{"formula": "TaW3", "sg": "Cmmm", "case": "(010) surface, 9.0 Å film", "xc": "EAM (force field)", "surface energy [J/m2]": 2.40}
{"formula": "Cd₂HgSSe₂(100) surface", "sg": "Imm2, no. 44", "case": "film 4.3 angstroms in thickness", "xc": "PBE+D3", "electron affinity [eV]": 4.04}
{"formula": "VReB₄(112̄0) surface", "sg": "P6̄m2, no. 187", "case": "film 4.3 angstroms in thickness", "xc": "GGA-PBEsol", "calculated band gap [eV]": 0.00}
{"formula": "ScInGa₂O₆", "sg": "R3, no. 146", "case": "neutral Ga antisite on the Sc site, 40-atom simulation cell, with respect to the elemental phases", "xc": "SevenNet-l3i5 (machine-learned potential)", "formation energy [eV]": 4.18}
{"formula": "tetradymite (Bi₂Te₂S)", "sg": "R3̄m, no. 166", "xc": "MACE-MPA-0+D3(BJ) (machine-learned potential)", "volume [Å³/atom]": 30.9, "experiment": "volume 32.29 Å³/atom (diffraction)"}
{"formula": "Hf₃ZrCN₃(112̄0) surface", "sg": "R3m, no. 160", "case": "film 4.9 angstroms in thickness", "xc": "GGA-PBE", "surface energy [J/m2]": 3.00}
{"formula": "NaSnSb(101̄0) surface", "sg": "P6₃mc, no. 186", "case": "film 14.9 angstroms in thickness", "xc": "GGA-PBEsol", "work function [eV]": 4.22}
{"formula": "vacancy-ordered double perovskite Cs₂SnI₆", "xc": "GGA-PBEsol", "formation energy [eV/atom]": -1.13}
{"formula": "α-PbO2-type GeO₂", "sg": "Pbcn, no. 60", "case": "H at the O position, 1/16 substitution", "xc": "GGA-PBEsol", "substitution energy [eV]": 4.44}
{"formula": "ordered Cd₀.₅Hg₀.₅S₀.₇₅Se₀.₂₅(112̄0) surface", "sg": "P3m1, no. 156", "case": "film 8.5 angstroms in thickness", "xc": "GGA-PBE", "surface energy [J/m2]": 0.19}
{"formula": "C15 ScFe₂", "case": "Mg at the Sc position, 1/8 substitution", "xc": "GGA-PBEsol", "substitution energy [eV]": 1.13}
{"formula": "TeSeO₆", "sg": "P2₁/c, no. 14", "xc": "GGA-PBE", "remark": "doubtful", "hole mass (harmonic mean over directions) [m_e]": 1.851}